Q: What does HSEsol give for KAg$_{4}$I$_{5}$ (P3m1, No. 156)?
A: The magnetic moment per atom is 0.00 μ_B/atom.

Task: estimate the r2SCAN meta-GGA result for Lu$_{2}$RuTe$_{2}$ (I-42d, No. 122).
Answer: modulus of elasticity in shear 36 GPa and Young's modulus 95 GPa

Q: What does r2SCAN meta-GGA give for MnCo2B (Pnma)?
A: The magnetic moment per atom is 1.47 μ_B/atom.

Q: What does r2SCAN+rVV10 give for Y2FeBr2 (P-3m1)?
A: The max. atomic moment is 2.34 μ_B, the magnetization is 0.03 T and the spin polarization ratio at the Fermi energy (absolute value) is 14 %.

Q: What does r2SCAN+rVV10 give for La2PbSb4 (P-4m2)?
A: The heat of formation is -0.85 eV/atom.

Q: What does r2SCAN meta-GGA give for CaRuP (P4/nmm)?
A: The heat of formation is -0.92 eV/atom.

Task: estimate the DFT (PBE) result for RbFeS$_{2}$ (C2/c, No. 15).
Answer: computed minimum direct band gap 0.88 eV

Q: What does r2SCAN+rVV10 give for Ca$_{3}$CdS$_{4}$ (Pm-3m, No. 221)?
A: The magnetic moment per atom is 0.00 μ_B/atom.

Q: What does r2SCAN meta-GGA give for Gd$_{4}$O$_{5}$F$_{2}$ (R-3m, No. 166)?
A: The volumetric mass density is 8.08 g/cm^3, the energy above the convex hull of competing phases is 21 meV per atom and the cohesion energy is 6.82 eV/atom.

Task: estimate the HSE06 hybrid DFT result for SiAs (P-3m1, No. 164).
Answer: computed minimum direct band gap 2.43 eV
As measured, SiAs (C2/m) has a band gap of 1.45 eV (powder, diffuse reflectance).

Task: estimate the r2SCAN meta-GGA result for HfCuSn (P63/mmc).
Answer: bulk modulus 111 GPa

Q: What does r2SCAN meta-GGA give for Cu$_{3}$Ge$_{3}$Si$_{5}$As$_{9}$ (Pmm2, No. 25)?
A: The magnetic moment per atom is 0.00 μ_B/atom.